DFT results

When O6 Ru1 V1 Y1 (P2$_1$/c, monoclinic) is calculated with r²SCAN, the mean atomic volume is 11.2 Å^3/atom.

When H2 Mn1 N6 V11 (Pm, monoclinic) is calculated with r²SCAN, the mean atomic volume is 9.4 Å^3/atom.

We ran r²SCAN on Cr1 N1 Ti1 (P4/nmm, tetragonal) and found that its mean atomic volume is 10.7 Å^3/atom.

We ran r²SCAN on Be1 Co3 Cu1 Si3 (R3, rhombohedral) and found that its mean atomic volume is 10.5 Å^3/atom.

When As1 F5 Mn1 Sr3 (P6$_3$mc, hexagonal) is calculated with HSE06, the mean atomic volume is 18.6 Å^3/atom.

We ran r2SCAN+rVV10 on Pt3GeSe5 (Pnma) and found that its mean atomic volume is 20.0 Å^3/atom.

We ran r²SCAN on Cr2 Ga1 Ge1 (Cmmm, orthorhombic) and found that its mean atomic volume is 16.4 Å^3/atom.

We ran r2SCAN+rVV10 on Sb1 Te3 (R$\bar{3}$m, rhombohedral) and found that its mean atomic volume is 31.3 Å^3/atom.

We ran r²SCAN on Fe10 Mg1 O24 V6 (C2/m, monoclinic) and found that its mean atomic volume is 10.6 Å^3/atom.

We ran HSE06 on Li1 N3 Si2 (P6$_1$, hexagonal) and found that its mean atomic volume is 9.5 Å^3/atom.

When As2 Ti5 (Pnma, orthorhombic) is calculated with r2SCAN+rVV10, the mean atomic volume is 16.2 Å^3/atom.

When Ca2 Cu1 Mo1 (Immm, orthorhombic) is calculated with r²SCAN, the mean atomic volume is 27.0 Å^3/atom.

We ran HSE06 on Li24 Mn1 O15 (P$\bar{1}$, triclinic) and found that its mean atomic volume is 8.3 Å^3/atom.

When Ge1 Ta1 W2 (Ama2, orthorhombic) is calculated with r²SCAN, the mean atomic volume is 15.8 Å^3/atom.

We ran r2SCAN+rVV10 on MgSO$_3$·5H$_2$O (P1, triclinic) and found that its mean atomic volume is 8.1 Å^3/atom.

We ran r²SCAN on Cu1 Hf2 O5 (P1, triclinic) and found that its mean atomic volume is 11.1 Å^3/atom.

When Ag1 Mo1 O5 Sc1 (Cmce, orthorhombic) is calculated with r²SCAN, the mean atomic volume is 16.6 Å^3/atom.

When NbGa3B2 (C2) is calculated with r²SCAN, the mean atomic volume is 14.4 Å^3/atom.

We ran r²SCAN on KBaNbMoO6 (P-43m) and found that its mean atomic volume is 13.0 Å^3/atom.

We ran r²SCAN on V2NiPtSi2 (Pmn21) and found that its mean atomic volume is 13.4 Å^3/atom.

When As7 In8 P1 (F$\bar{4}$3m, cubic) is calculated with r2SCAN+rVV10, the mean atomic volume is 27.8 Å^3/atom.

We ran r2SCAN+U on Ni3WO6 (R3) and found that its mean atomic volume is 10.3 Å^3/atom.

When As3 Fe2 Ta1 (P$\bar{6}$m2, hexagonal) is calculated with r2SCAN+rVV10, the mean atomic volume is 15.7 Å^3/atom.

We ran r2SCAN+rVV10 on In1 N5 Zr3 (P$\bar{1}$, triclinic) and found that its mean atomic volume is 13.5 Å^3/atom.

We ran r2SCAN+rVV10 on Ag5 S3 (Amm2, orthorhombic) and found that its mean atomic volume is 19.7 Å^3/atom.

We ran r²SCAN on TiWN3 (C2/m) and found that its mean atomic volume is 9.8 Å^3/atom.

When Y2Ge (I4/mcm) is calculated with r²SCAN, the mean atomic volume is 26.1 Å^3/atom.

We ran r2SCAN+rVV10 on Al2 Co2 S5 (I$\bar{4}$m2, tetragonal) and found that its mean atomic volume is 17.4 Å^3/atom.

We ran r2SCAN+U on Mn2FeMoO6 (Pna21) and found that its mean atomic volume is 11.7 Å^3/atom.

In the lab, Bi2 Mn1 Te4 (R-3m) shows a volume of 31.69 Å³/atom (diffraction). We ran r2SCAN+rVV10 on Bi2 Mn1 Te4 (R$\bar{3}$m, rhombohedral) and found that its mean atomic volume is 31.9 Å^3/atom.

We ran r²SCAN on Au3 La4 Ni1 (Pmm2, orthorhombic) and found that its mean atomic volume is 26.6 Å^3/atom.

We ran r2SCAN+rVV10 on AuInMoS4 (P21) and found that its mean atomic volume is 21.3 Å^3/atom.